| Crystal | Symmetry | Case | Method | Remark | Result | experiment |
|---|---|---|---|---|---|---|
| cobalt nickel silicide CoNi₃Si₈ | P4/mmm, no. 123 | - | LDA | - | a-axis length 3.781 Å; lattice constant c 10.59 Å; density 5.045 g/cm³; mean nearest-neighbour distance 2.294 Å | - |
| intermetallic PbBi | C2/m, no. 12 | - | GGA-PBE | - | a-axis length 15.93 Å; unit-cell edge length b 4.747 Å; lattice constant c 7.431 Å; density 9.873 g/cm³; mean nearest-neighbour distance 3.195 Å; lattice angle β of the conventional cell 94.72 degrees | - |
| chromium thiophosphate (CrPS₄) | C2/m, no. 12 | (001) biaxial strain, ε = -2.25% | rev-vdW-DF2 | - | calculated band gap 0.47 eV | unstrained CrPS4 (C2/m): optical gap = 1.4 eV (optical absorption edge) |
| orthorhombic platinum silicide | Pnma, no. 62 | - | GGA-PBE | - | bulk modulus K 175 GPa | - |
| ordered Ge₀.₂₅Si₀.₇₅O₂ | C2, no. 5 | (001) biaxial strain, ε = -0.75% | GGA-PBEsol | - | maximum first-shell bond length around oxygen 1.743 Å | - |
| manganese iridium mercury germanide Mn₂Ir₄HgGe | R-3m, no. 166 | - | GGA-PBE | - | a-axis length 4.378 Å; lattice constant c 21.65 Å; density 15.97 g/cm³; mean nearest-neighbour distance 2.584 Å; minimum first-shell coordination distance d_min of Mn 2.599 Å; maximum first-shell bond length around manganese 3.145 Å | - |
| layered perovskite K₂MgF₄ | - | - | PBE+D3(BJ) | - | ΔEf -3.20 eV atom⁻¹ | - |
| intermetallic PdPbBi | I4mm, no. 107 | (001) biaxial strain, ε = +1% | optB88-vdW | - | atomic volume 27.1 Å³/atom | - |
| CaCuP | P63/mmc | +1.5% uniaxial strain along [0001] | r²SCAN | - | lowest zone-center optical phonon frequency (negative if imaginary) 98.35 cm^-1 | - |
| intermetallic MnFePdNi₅ | P4/mmm, no. 123 | - | GGA-PBEsol | - | maximum local spin moment 3.402 μB | - |
| Ge4Se3Te | Pm | -2.4% biaxial strain in the (001) plane | r²SCAN+rVV10 | - | atomic volume 24.1 Å³/atom | - |
| indium gallium aluminum oxide In₂GaAlO₆ | P-6m2, no. 187 | +1.6% strain applied along the [0001] axis | LDA | doubtful | directionally averaged hole effective mass (harmonic mean) 1.937 m_0 | - |